First-principles data

Within DFT-r2SCAN, t-platinum dibismuthide is found to have a modulus of rigidity of 17 GPa and a Young modulus of 45 GPa.
Within r2SCAN+rVV10, CsAsSO6 (No. 11) is found to have a formation energy of -1.64 eV per atom.
In3S4 (Fd-3m) (no spin) was studied in DFT-r2SCAN, where its mean atomic volume equals 24.1 A^3/atom. Measurements on In3S4 (Fd-3m) find a volume of 22.02 Å³/atom (diffraction).
Within r2SCAN+rVV10, In5S5Cl (No. 11) is found to have a density of 4.88 g cm⁻³, an E_compound − E_competing phases of 0 meV per atom and a crystal binding energy relative to isolated atoms of 3.53 eV per atom.
ZnSn2Cl6 (No. 13) was studied in DFT-HSE06, where its calculated Eg equals 4.11 eV.
Within DFT-PBE, NaBiF6 (R-3) is found to have a modulus of rigidity of 6.1 GPa and a Young modulus of 13 GPa.
Within r2SCAN+rVV10, CsBiF6 (cesium hexafluorobismuthate) (No. 225) is found to have a mean atomic volume of 30.2 A^3/atom. In experiments on CsBiF6 (R-3), the volume is 18.78 Å³/atom (diffraction).
La2NiGaI (No. 187) was studied in DFT-r2SCAN, where its mean atomic volume equals 28.0 A^3/atom.
Within r2SCAN+U+rVV10, Mn2O(PO4) (No. 15) is found to have a largest atom-resolved magnetic moment of 4.21 Bohr magnetons, a volume magnetization μ0M of 0.00 T and an energy change from FM to the most stable non-FM ordering of -34 meV per magnetic atom.
Within r2SCAN+rVV10, RbCu2IBr2 (No. 63) is found to have a formation energy of -0.83 eV per atom.
Within DFT-r2SCAN, Mn3Co3B2 (No. 47) is found to have a largest atom-resolved magnetic moment of 3.41 Bohr magnetons, a volume magnetization μ0M of 1.98 T, a magnitude of the spin polarization at the Fermi level of 7 % and an energy change from FM to the most stable non-FM ordering of 36 meV per magnetic atom.
Within DFT-PBE, KAs4O6Cl (P6/mmm) is found to have a calculated min. direct gap of 3.28 eV.
WReP (No. 62) was studied in DFT-r2SCAN, where its formation energy equals -0.11 eV per atom.
Ag2PdCl6 (Fm-3m) was studied in r2SCAN+rVV10, where its mean atomic volume equals 22.0 A^3/atom.
As4O6 (tetraarsenic hexoxide) (No. 161) was studied in HSE06+D3, where its mean atomic volume equals 17.1 A^3/atom. When As4O6 (P21/c) is measured, the volume is 15.30 Å³/atom (diffraction).
Within BEEF-vdW, LiBO2 (lithium metaborate) (No. 122) is found to have a mean atomic volume of 7.3 A^3/atom. In the lab, LiBO2 (P21/c) shows a volume of 9.26 Å³/atom (diffraction).
SrZnO2 (strontium zinc oxide) (No. 62) was studied in TASK, where its calculated TASK band gap indirectness (E_dir − Eg) equals 0.00 eV.
Heusler Co2HfSn was studied in DFT-r2SCAN, where its largest atom-resolved magnetic moment equals 1.23 Bohr magnetons, its volume magnetization μ0M equals 0.39 T, its magnitude of the spin polarization at the Fermi level equals 100 % and its energy change from FM to the most stable non-FM ordering equals 126 meV per magnetic atom. Experiment gives it a saturation moment per atom of 0.5025 μB (polycrystal, SQUID magnetometry).
Na3TlFe2O6 (No. 12) was studied in r2SCAN+U, where its magnetic moment per atom equals 0.00 μ_B/atom.
Co3O4 (Cmmm) (compare: structure) was studied in DFT (LDA), where its V_LDA equals 8.74 A^3/atom, its LDA-calculated formation enthalpy ΔHf at 0 K equals -1.256 eV per atom and its LDA max. site moment equals 1.83 Bohr magnetons. Experiment gives Co3O4 (Fd-3m) a volume of 9.43 Å³/atom (296 K, diffraction). Experiment gives Co3O4 (spinel, Fd-3m) a formation enthalpy of -210 kcal/mol (298 K).
NaCuZnS2 (No. 156) was studied in DFT-r2SCAN, where its calculated Eg equals 0.63 eV.
antiperovskite Ti3AlN was studied in DFT-r2SCAN, where its compression modulus equals 174 GPa.
ThNi2P2 (P4/nmm) was studied in DFT-r2SCAN, where its compression modulus equals 167 GPa.
KSr2SbI2 (No. 164) was studied in DFT-r2SCAN, where its mean atomic volume equals 41.5 A^3/atom.
Within a learned potential, quasi-harmonic to first order, on a structure that the potential relaxed and DFT didn't, Mn16O31 (No. 42) is found to have a thermal expansion coefficient along the c axis at 300 K from a machine-learned potential of 4.6 ppm/°C.
Within r2SCAN+rVV10, Rb3Cr4O12 (No. 146) is found to have a magnetic moment per atom of 0.00 μ_B/atom.
Y3MgH4 (No. 215) was studied in DFT-r2SCAN, where its mean atomic volume equals 17.4 A^3/atom.
Within DFT-r2SCAN, ZnNiCr4S8 (No. 216) is found to have a magnetic moment per atom of 0.71 μ_B/atom.
Within DFT-PBE, YSc4Si3 (No. 162) is found to have a formation energy of -0.73 eV per atom.
Cu3NiS4 (No. 215) (NM calculation) was studied in DFT-r2SCAN, where its mean atomic volume equals 18.6 A^3/atom.
Within r2SCAN+rVV10, LiCa3 (No. 166) is found to have a magnetic moment per atom of 0.00 μ_B/atom.
Within DFT-PBE, CaAl2SiO6 (No. 5) is found to have a formation energy of -2.99 eV per atom. Measurements on CaAl2SiO6 (Ca-Al pyroxene, C2/c) find a formation enthalpy of -3279 kJ/mol (298 K).